Simulation summary

Crystal & Space group & Case & measured & Functional & Remark & Result \\
\hline
LuTlSSe & No. 187 & - & - & r2SCAN+rVV10 & - & volume 25.9 Å³ per atom \\
Co3Pt3Ni2 & Fmmm & - & - & HSE06 hybrid DFT & - & net magnetization 1.21 μB/atom \\
Ca$_2$AuP & No. 225 & - & - & DFT (PBEsol) & - & Voigt–Reuss–Hill shear modulus 35.36 GPa; modulus of elasticity (Hill average) 88.85 GPa; c$_{11}$ 131.9 GPa; c$_{12}$ 25.17 GPa; c$_{44}$ 26.68 GPa \\
MgInAlSe2S2 & C2 & - & - & optB88-vdW & - & average electron effective mass 0.24 m_0 \\
Zn$_2$HgTe$_3$ & No. 24 & - & - & OFR2 & - & density of states within about 0.4 eV of the Fermi energy 0.051 states/eV per atom \\
MAX-phase Zr$_2$InN & - & -1% (11$\bar{2}$0) biaxial strain & - & vdW-DF3-opt2 & - & density of states within about 0.2 eV of the Fermi energy 0.415 states/eV per atom \\
TaW3N4 & Amm2 & - & - & HSE06 hybrid DFT & doubtful: it includes the strain energy of another functional's geometry & E$_f$ -0.33 eV atom⁻¹ \\
SrNiF$_6$ & No. 166 & - & volume = 12.02 Å³/atom (diffraction) & r2SCAN meta-GGA & - & volume 12.1 Å³ per atom \\
CaGeBr$_4$ & No. 12 & - & - & r2SCAN+rVV10 & - & average electron effective mass 0.49 m_0 \\
AlBNP & Pmc21 & - & - & LAK & - & volume 11.7 Å³ per atom \\
Co3Ga2Ge & Cmmm & +1.2% shear strain between [100] and [001] & - & HSE06 hybrid DFT & - & density of states within about 0.2 eV of the Fermi energy 0.278 states/eV per atom; spin polarization ratio near the Fermi energy -4.72 %; maximum local spin moment 1.032 Bohr magnetons; total energy per atom referenced to zero strain 0.444 meV atom⁻¹; stress in shear 0.986 GPa \\
Ca$_3$Bi$_2$ & No. 164 & - & - & r2SCAN meta-GGA & doubtful: it relaxed to a cell whose proportions differ from the given one's by over 8% & volume 35.8 Å³ per atom \\